Simulation summary

When CoPt3 (Pm-3m) is measured, a = 3.84 Å (L1_2). According to HSE06+D3, cubic Co-Pt compound CoPt3 (space group Pm-3m) has an a-axis lattice constant of 3.831 Å.
In experiments on BaTiO3 (Pm-3m), the bulk modulus is 200 GPa (cubic perovskite). According to HSE06+D3, cubic BaTiO3 (space group Pm-3m) has a bulk modulus B0 of 198 GPa.
As measured, BaZrO3 (Pm-3m) has a band gap of 5.1 eV (powder, UV-vis diffuse reflectance). According to LC-ωPBE, cubic perovskite barium zirconate (single point on the r2SCAN geometry) has a computed band gap Eg of 10.2 eV.
At the r²SCAN level, monoclinic K3SmAs2S8 (space group C2/c) shows a ΔEf of -1.1 eV atom⁻¹.
Experiment gives SrCN2 (R-3m) a volume of 17.12 Å³/atom (293 K, diffraction). At the revPBE level, beta-strontium cyanamide shows a mean atomic volume of 18 Å³ per atom.
In experiments on LiNiPO4 (Pnma), the optical gap is 5.1 eV (powder, main absorption edge in diffuse reflectance). At the HSE06+D3 level, olivine lithium nickel phosphate (remark: D3 may have made this false) shows a computed Eg^dir of 5.70 eV.
In experiments on ZrB2 (P6/mmm), the bulk modulus is 240.1 GPa (single crystal, 300 K, rectangular parallelepiped resonance). At the HSE level, AlB2-type zirconium diboride shows a bulk modulus B0 of 253 GPa.
Experimentally, La2MgTiO6 (P21/c) has a volume of 12.10 Å³/atom (diffraction). According to revTPSS, La2MgTiO6 (space group P21/c) has a mean atomic volume of 12 Å³ per atom.
When Ca3Al2Si3O12 (Ia-3d) is measured, a = 11.85 Å (294.6 K, X-ray powder diffraction at 21.4 °C). At the vdW-DF-cx level, cubic Ca3Al2Si3O12 (space group Ia-3d) shows an a-axis lattice constant of 11.861 Å.
In experiments on Cu3VS4 (P-43m), a = 5.391 Å (sulvanite, X-ray diffraction). At the vdW-DF2 level, sulvanite (Cu3VS4) shows an a-axis lattice constant of 5.583 Å.
When HfV2 (Fd-3m) is measured, the volume is 16.87 Å³/atom (diffraction). At the r²SCAN level, C15 HfV2 (space group Fd-3m) shows a mean atomic volume of 17 Å³ per atom.
In the lab, NaCrSi2O6 (C2/c) shows a bulk modulus of 134 GPa (with a fitted pressure derivative of 2.0, by high-pressure x-ray diffraction, on a single crystal). According to PBE+D3, monoclinic NaCrSi2O6 (space group C2/c) has a bulk modulus B0 of 121 GPa.
In the lab, CdCr2Se4 (Fd-3m) shows a volume of 22.12 Å³/atom (diffraction). According to r²SCAN+D4, spinel CdCr2Se4 (space group Fd-3m) has a mean atomic volume of 22 Å³ per atom.
At the HSE06+D3 level, hexagonal BaV6O11 (barium vanadium oxide) (space group P63/mmc) shows a ΔEf of -2.8 eV atom⁻¹.
Measurements on MgCr2O4 (Fd-3m) find an ordered moment of 2.2 μB (spinel, for Cr). According to r²SCAN+D3, magnesiochromite (magnesium chromite) has a Cr spin magnetic moment ms of 2.41 μB.
According to HSE, cubic ytterbium telluride (YbTe) (space group Fm-3m) has a computed Eg^dir of 1.76 eV.